Calculated properties

At the r²SCAN+rVV10 level, ZrMo3S2Te6 [P3m1] shows a calculated density of 6.828 g/cm3, a mean nearest-neighbour (NN) spacing of 2.675 Å, an a of 3.504 Å, a lattice parameter c of 27.65 Å and an avg. NN distance at the Zr site (6 neighbors) of 2.869 Å.
According to r²SCAN, CrTi3C2N2 [P3m1] has a calculated density of 5.308 g/cm3, a mean nearest-neighbour (NN) spacing of 2.101 Å, an a of 2.915 Å, a lattice parameter c of 10.53 Å and an avg. NN distance at the Ti site (6 neighbors) of 2.156 Å.
According to r²SCAN+rVV10, ZrVSe4 [P2/m] has a calculated density of 5.518 g/cm3, a mean nearest-neighbour (NN) spacing of 2.569 Å, an a of 6.088 Å, a lattice constant b of 3.614 Å, a lattice parameter c of 6.266 Å and an angle between the a and c axes of the conventional cell of 90.13 °.
According to GGA-PBEsol, KHgN3O6 [R3] has a calculated density of 3.889 g/cm3, a mean nearest-neighbour (NN) spacing of 1.514 Å, an a of 7.701 Å and an avg. NN distance at the Hg site (9 neighbors) of 2.558 Å.
At the GGA-PBEsol level, UAsTe [P4/nmm] shows a calculated density of 10.21 g/cm3, a mean nearest-neighbour (NN) spacing of 2.968 Å, an a of 4.075 Å, a lattice parameter c of 8.632 Å and an avg. NN distance at the Te site (5 neighbors) of 3.115 Å. Experiment gives it a = 4.167, c = 8.764 Å (diffraction). Experiment gives UAsTe (UGeTe type, I4/mmm) a density of 9.836 g/cm³ (X-ray diffraction).
According to r²SCAN, Lu5BiTe4 [Immm] has a calculated density of 9.533 g/cm3, a mean nearest-neighbour (NN) spacing of 3.021 Å, an a of 4.304 Å, a lattice constant b of 6.051 Å, a lattice parameter c of 21.32 Å and an avg. NN distance at the Te site (6 neighbors) of 3.026 Å.
According to HSE06+D3, Ga4TeSe3 [R3m] has a calculated density of 5.038 g/cm3, a mean nearest-neighbour (NN) spacing of 2.477 Å, an a of 7.679 Å and a lattice parameter c of 24.92 Å.
According to r²SCAN, Cs4CdSc2Cl12 [R-3m] has a calculated density of 3.389 g/cm3, a mean nearest-neighbour (NN) spacing of 2.741 Å, an a of 7.350 Å, a lattice parameter c of 36.42 Å and an avg. NN distance at the Sc site (6 neighbors) of 2.514 Å.
According to HSE, Ba4PbO5 [I4/m] has a calculated density of 6.809 g/cm3, a mean nearest-neighbour (NN) spacing of 2.693 Å, an a of 8.636 Å, a lattice parameter c of 5.471 Å and an avg. NN distance at the Pb site (6 neighbors) of 2.698 Å.
At the HSE level, HfSn2SiO8 [Pmm2] shows a calculated density of 7.149 g/cm3, a mean nearest-neighbour (NN) spacing of 1.914 Å, an a of 6.528 Å, a lattice constant b of 6.621 Å and a lattice parameter c of 6.148 Å.
According to HSE06+D3, CO2 phase III has a calculated density of 1.606 g/cm3, a mean nearest-neighbour (NN) spacing of 1.162 Å, an a of 5.583 Å, a lattice constant b of 4.968 Å, a lattice parameter c of 6.561 Å and a first-shell ⟨d⟩ at the O site of 1.162 Å. When CO2 (solid, Pa-3) is measured, the density is 1.565 g/cm³ (193 K).
At the r²SCAN+D3(BJ) level, Hf3VS2Se6 [P3m1] shows a calculated density of 6.694 g/cm3, a mean nearest-neighbour (NN) spacing of 2.581 Å, an a of 3.653 Å, a lattice parameter c of 24.13 Å and an avg. NN distance at the V site (6 neighbors) of 2.501 Å.
At the r²SCAN level, Ti2Fe2Co2AlGa [P-4m2] shows a calculated density of 7.334 g/cm3, a mean nearest-neighbour (NN) spacing of 2.491 Å, an a of 4.072 Å, a lattice parameter c of 5.761 Å and an avg. NN distance at the Co site (8 neighbors) of 2.494 Å.
According to rVV10, Eu4PdCuZn2 [P-6m2] has a calculated density of 6.580 g/cm3, a mean nearest-neighbour (NN) spacing of 2.857 Å, an a of 4.409 Å, a lattice parameter c of 13.62 Å and an avg. NN distance at the Eu site (6 neighbors) of 3.169 Å.
At the r²SCAN+D3(BJ) level, Nb3VSe8 [P-6m2] shows a calculated density of 6.113 g/cm3, a mean nearest-neighbour (NN) spacing of 2.578 Å, an a of 3.442 Å, a lattice parameter c of 25.45 Å and an avg. NN distance at the Se site (3 neighbors) of 2.579 Å.
According to r²SCAN, Hg3MgS2Se2 [Cmm2] has a calculated density of 6.539 g/cm3, a mean nearest-neighbour (NN) spacing of 2.536 Å, an a of 8.464 Å, a lattice constant b of 8.492 Å, a lattice parameter c of 5.994 Å and an avg. NN distance at the Mg site (4 neighbors) of 2.517 Å.
According to r²SCAN, Mg5CrNi2O8 [P4/mmm] has a calculated density of 4.653 g/cm3, a mean nearest-neighbour (NN) spacing of 2.061 Å, an a of 4.230 Å, a lattice parameter c of 8.354 Å and an avg. NN distance at the Cr site (6 neighbors) of 2.089 Å.
At the r²SCAN level, CoAuCu3In [P3m1] shows a calculated density of 10.98 g/cm3, a mean nearest-neighbour (NN) spacing of 2.583 Å, an a of 4.294 Å, a lattice parameter c of 5.314 Å and an avg. NN distance at the Co site (14 neighbors) of 2.803 Å.
At the HSE level, Rb2KI3Br6 [C2/m] shows a calculated density of 3.766 g/cm3, a mean nearest-neighbour (NN) spacing of 2.944 Å, an a of 17.77 Å, a lattice constant b of 6.539 Å, a lattice parameter c of 8.545 Å and an angle between the a and c axes of the conventional cell of 108.1 °.
According to r²SCAN, Au3TaSe4 [P-42m] has a calculated density of 9.128 g/cm3 and a mean nearest-neighbour (NN) spacing of 2.550 Å.
At the GGA-PBEsol level, URhIn [P-62m] shows a calculated density of 12.59 g/cm3, a mean nearest-neighbour (NN) spacing of 2.797 Å, an a of 7.117 Å, a lattice parameter c of 4.112 Å and an avg. NN distance at the In site (4 neighbors) of 2.719 Å.
According to r²SCAN, Mn4Hg2S5Se [P3m1] has a calculated density of 4.936 g/cm3, a mean nearest-neighbour (NN) spacing of 2.476 Å, an a of 4.102 Å, a lattice parameter c of 19.86 Å and an avg. NN distance at the Mn site (4 neighbors) of 2.461 Å.
At the GGA-PBEsol level, Ag2SbInSe4 [Ama2] shows a calculated density of 5.599 g/cm3, a mean nearest-neighbour (NN) spacing of 2.606 Å, an a of 8.929 Å, a lattice constant b of 8.433 Å, a lattice parameter c of 12.10 Å and an avg. NN distance at the In site (4 neighbors) of 2.626 Å.
According to r²SCAN, cubic CsPbCl3 (+1% uniaxial strain along [110]) has a calculated density of 4.049 g/cm3, a mean nearest-neighbour (NN) spacing of 3.067 Å, a shortest Cl–neighbor distance in the first coordination shell of 2.836 Å, a maximum distance from Cl to its first-shell neighbors of 2.841 Å and an avg. transverse strain ε_T of -0.377 %. Experiment gives unstrained CsPbCl3 (cubic perovskite, Pm-3m) a density of 4.168 g/cm³ (323 K, X-ray).